MgHg3S2Se2 (R3m)
functional: DFT (LDA)
computed energy band gap: 0.0 eV

CaMg₅Bi₄ (P3̄m1)
functional: PET-MAD-S 1.6 (machine-learned potential)
remark: without LO-TO splitting
highest-frequency Γ mode without LO–TO splitting: 231 1/cm

hexagonal diamond Si (P63/mmc)
functional: PET-MAD-S 1.6 (machine-learned potential)
remark: without LO-TO splitting
highest-frequency Γ mode without LO–TO splitting: 509 1/cm
measured: highest zone-centre phonon = 516 cm⁻¹ (4-layer polytype, powder, Raman at room temperature)

AsSb₃Se₄Te₂ (R3m)
functional: DFT (LDA)
remark: doubtful: it includes the strain energy of another functional's geometry
formation energy per atom: -0.1 eV atom⁻¹

niobium digermanide (Fddd)
functional: hybrid DFT (HSE06)
mean atomic volume: 16 Å³/atom

CsCaH2F (P4/mmm)
functional: PET-MAD-S 1.6+D3(BJ) (machine-learned potential)
frequency of the lowest Γ-point optical mode (negative values denote imaginary frequencies): 99.13 1/cm

Rb₂AsOF₅ (I4mm)
functional: DFT (r2SCAN)
remark: doubtful
harmonic average of the effective mass of holes over crystal directions: 4.182 m₀

Mg₂La₂CuAgP₄ (Cm)
functional: MACE-MPA-0 (machine-learned potential)
mean atomic volume: 21 Å³/atom

Cu₂ZnGeSeS₂Te (Cm)
functional: DFT (r2SCAN)
remark: doubtful: the gap is so narrow that the bands may be inverted
harmonic average of the effective mass of holes over crystal directions: 0.192 m₀

SrAl₂H₂ (P3̄m1), on the lattice of SrGa2H2
functional: DFT (PBEsol)
phonon contribution to the basal-plane electrical resistivity at 300 K: 18.03 μΩ cm
phonon-induced electrical resistivity in the c direction at 300 K: 18.66 μΩ cm
electron-phonon coupling parameter: 0.095
electron mean free path λ (300 K): 37.21 nm

HfRhPtGa (I4̄m2)
functional: PET-OMat-S (machine-learned potential)
remark: without LO-TO splitting
highest-frequency Γ mode without LO–TO splitting: 187 1/cm

zincblende magnesium selenide, +1.5% biaxial strain in the (001) plane
functional: DFT (LDA)
static relative permittivity: 7

Li2SiS3 (Cmc21)
functional: DFT (PBEsol)
formation energy per atom: -1.1 eV atom⁻¹

CuHg₂GaTe₄ (I4̄2m)
functional: PET-OMat-S (machine-learned potential)
frequency of the lowest Γ-point optical mode (negative values denote imaginary frequencies): 30.16 1/cm
isotropic average of the lattice thermal conductivity tensor at 300 K: 1.409 W m-1 K-1
κph(300 K) perpendicular to the c axis: 1.571 W m-1 K-1
c-axis lattice thermal conductivity at 300 K: 1.087 W m-1 K-1
orientation-averaged phonon thermal conductivity at 300 K for isotopically pure material: 1.417 W m-1 K-1

Mg₃Pt₂ZnGa₃ (P6̄2m)
functional: hybrid DFT (HSE06)
mean atomic volume: 16 Å³/atom

ordered Sn₀.₅Si₀.₅HfO₄ (P2/m)
functional: DFT (LDA)
computed minimum direct band gap: 2.245 eV

MoSi2-type FeAl2 (I4/mmm)
functional: hybrid DFT (HSE06)
computed energy band gap: 1.2 eV

Ba3As3P3N8O6 (P1)
functional: DFT (PBEsol)
remark: doubtful: the cell isn't fully relaxed
formation energy per atom: -1.3 eV atom⁻¹

MgLaNi2Zn2 (P-3m1)
functional: rev-vdW-DF2
mean atomic volume: 18 Å³/atom

MgZnCdBeSe₄ (I4̄)
functional: DFT (r2SCAN)
formation energy per atom: -1.0 eV atom⁻¹

magnesium boron nitride (P4/mmm)
functional: DFT (r2SCAN)
remark: without LO-TO splitting
highest-frequency Γ mode without LO–TO splitting: 1778 1/cm

ordered Mg₀.₅Zn₀.₅O (R3m), -1% biaxial strain in the (0001) plane
functional: rigid-ion Morse (force field)
mean atomic volume: 12 Å³/atom

magnesium chromate (I4₁/amd)
functional: DFT (PBEsol)
frequency of the lowest Γ-point optical mode (negative values denote imaginary frequencies): 69.24 1/cm
relative permittivity εr (electronic contribution, averaged over directions): 4.191
static refractive index n(0) averaged over directions: 2.047

anhydrite (calcium sulfate) (Cmcm), +0.8% uniaxial strain along [100]
functional: MS2
computed minimum direct band gap: 7.075 eV

Sr2PtP (Amm2)
functional: hybrid DFT (HSE06)
computed energy band gap: 0.0 eV

Ba₂Ag₅BiSe₂S₄ (C2/m)
functional: DFT (r2SCAN)
mass density: 6.322 g/cm3
average nearest-neighbor distance ⟨dNN⟩: 2.697 Å
a: 13.99 Å
unit-cell parameter b: 4.298 Å
c: 11.49 Å
β angle of the conventional unit cell: 95.35 deg

KAgPCl₆ (C2)
functional: DFT (r2SCAN)
formation energy per atom: -0.9 eV atom⁻¹

Ba4AgAu3Sb4 (C2)
functional: DFT (r2SCAN)
mean atomic volume: 32 Å³/atom

Sc₄C₂SbAs (P6̄m2)
functional: DFT (r2SCAN)
mean atomic volume: 17 Å³/atom

FrBrCl (C2/m), at 2 GPa
functional: hybrid DFT (HSE06)
computed energy band gap: 3.2 eV

Ga₂AlBAs₄ (R3m)
functional: DFT (PBEsol)
incompressibility: 79 GPa

SiSn (P-6m2), at 1.5 GPa
functional: rMS-RPBEl
mean atomic volume: 27 Å³/atom